{"formula": "AuAl", "sg": "P2_13", "xc": "r2SCAN", "total magnetic moment per atom [μB/atom]": 0.00}
{"formula": "InTeI", "sg": "P3m1", "xc": "r²SCAN+rVV10", "volume [Å3/atom]": 39.6, "experiment": "InTeI (P21/c): volume 38.96 Å³/atom (diffraction)"}